Sc2Os (I4/mcm); r2SCAN; magnetic moment per atom 0.0 μB per atom
RaHfN2 (Pbca); r2SCAN; magnetic moment per atom 0.0 μB per atom
trigonal Al4 Cd2 Cr3 Te12 (P3̄m1); r2SCAN+rVV10 (remark: the magnetic order is undecided); magnetic moment per atom 0.5 μB per atom
tetragonal Ba1 La2 O5 Zn1 (I4/mcm); r2SCAN; magnetic moment per atom 0.0 μB per atom
cubic Fe3 Ge1 (Fm3̄m); r2SCAN; magnetic moment per atom 1.8 μB per atom [expt.: saturation moment per atom 1.323 μB (saturation magnetisation)]
orthorhombic C₅H₆O₂N₂ (Ibam); r2SCAN+rVV10; magnetic moment per atom 0.0 μB per atom
orthorhombic Mo4 Ta1 Ti1 (Cmmm); r2SCAN; magnetic moment per atom 0.0 μB per atom
YScOSe2 (Pnma); r2SCAN; magnetic moment per atom 0.0 μB per atom
hexagonal Al1 Pt1 (P6₃/mmc); r2SCAN; magnetic moment per atom 0.0 μB per atom
orthorhombic O1 Si1 Sr3 (Pnma); HSE06; magnetic moment per atom 0.0 μB per atom
orthorhombic ordered In₀.₅Al₀.₅As (Pna2₁); HSE06; magnetic moment per atom 0.0 μB per atom
orthorhombic Al1 Sb3 Ti5 (Pnma); r2SCAN; magnetic moment per atom 0.0 μB per atom
Ru2O5 (P42/mnm); r2SCAN; magnetic moment per atom 0.0 μB per atom
Cr2Ge3O12 (C2/c); r2SCAN+rVV10; magnetic moment per atom 0.0 μB per atom
tetragonal Cd4 Mg3 Se16 Sn1 Zn8 (P4̄m2); HSEsol; magnetic moment per atom 0.0 μB per atom
ErW7Ir2 (P4/mmm); r2SCAN (remark: 4f moments left out); magnetic moment per atom 0.0 μB per atom
tetragonal ordered Ag₂Te₀.₅Se₂.₅ (I4/m); r2SCAN; magnetic moment per atom 0.0 μB per atom
monoclinic K1 O8 Ti5 (Cm); r2SCAN; magnetic moment per atom 0.1 μB per atom
triclinic Cs6 F7 O11 Sb1 Te5 (P1̄); r2SCAN+rVV10; magnetic moment per atom 0.0 μB per atom
AcO (R3m); r2SCAN+rVV10; magnetic moment per atom 0.0 μB per atom
orthorhombic Mg5 O9 Zn4 (Cmc2₁); r2SCAN; magnetic moment per atom 0.0 μB per atom
LiFeB2O5 (P-1); r2SCAN+U; magnetic moment per atom 0.0 μB per atom
triclinic Gd1 I7 Mo1 O24 Sn1 (P1); r2SCAN+rVV10 (remark: the magnetic order is undecided); magnetic moment per atom 0.2 μB per atom
hexagonal Cu1 O3 Sc1 (P6₃/mmc); r2SCAN+U; magnetic moment per atom 0.0 μB per atom
tetragonal Ni1 Pd1 Ta1 (P4/nmm); r2SCAN; magnetic moment per atom 0.0 μB per atom
trigonal Ir3 Pd2 Ta1 (P3̄m1); r2SCAN; magnetic moment per atom 0.0 μB per atom
orthorhombic K1 O4 S1 Tl1 (Pnma); PBEsol; magnetic moment per atom 0.0 μB per atom
pyrochlore Sm₂Ir₂O₇; r2SCAN (remark: 4f moments left out; the magnetic order is undecided); magnetic moment per atom 0.2 μB per atom
monoclinic Hf4 K1 S18 Sb3 Ta2 (C2/m); r2SCAN; magnetic moment per atom 0.0 μB per atom
trigonal Al2 Li1 Rh1 (P3̄m1); r2SCAN; magnetic moment per atom 0.0 μB per atom
triclinic O48 Po1 Te12 W3 (P1); r2SCANh; magnetic moment per atom 0.0 μB per atom
Mg8Hg3Al2Se12S2 (P-4m2); r2SCAN+rVV10; magnetic moment per atom 0.0 μB per atom